DFT results

crystal	symmetry	experiment	functional	atomic volume [Å3/atom]
RbLuO₂	R3̄m, #166	volume = 15.98 Å³/atom (diffraction)	TM	18.7